Computed values

CuAu-ordered GaInSb₂ by r²SCAN+rVV10+SOC => lowest zone-center optical phonon frequency (negative if imaginary) 44.99 cm⁻¹
SiGe (#8), ε_[100] = -3%, uniaxial by HSE06@PBE => calculated Eg (direct) 0.736 eV
PbSe₂O₅ (#14) by MACE-MPA-0 (machine-learned potential) => heat of formation -1.1 eV per atom
MnFeCo3Ni3 (P-4m2) by PET-OMat-S (machine-learned potential) => mean atomic volume 11 Å^3/atom
Ni₂Ge (#194), using the Ni₂In cell parameters by revTPSS => total magnetic moment per atom 0.0 μB per atom
NiMnC₂O₆ (#148) by PBEsol (remark: doubtful) => electron effective mass m* 5.56 m₀
SnAl₂SrO₆ (#121) by PBEsol => electron effective mass m* 0.31 m₀
FeMnPtNi (P2/m) by SevenNet-0 (machine-learned potential) (remark: not the ground state; without LO-TO splitting) => highest-frequency Γ mode without LO–TO splitting 265 cm⁻¹
Ga3AlO6 (Cm), -1% uniaxial strain along [001] by PBEsol => mean atomic volume 10 Å^3/atom
TaAgO₃ (#167), ε = +1.5% along [0001], all other strain components zero by HSE06 => calculated energy band gap 3.2 eV
B-Ta₂O₅, [001]–[010] shear strain: +2.25% by HSE06@PBE => calculated Eg (direct) 5.246 eV [observed: unstrained Ta2O5 (Amm2): band gap = 4.0 eV (powder, diffuse reflectance)]
TiFeLa₂S₆ (#225) by r2SCAN => mean atomic volume 20 Å^3/atom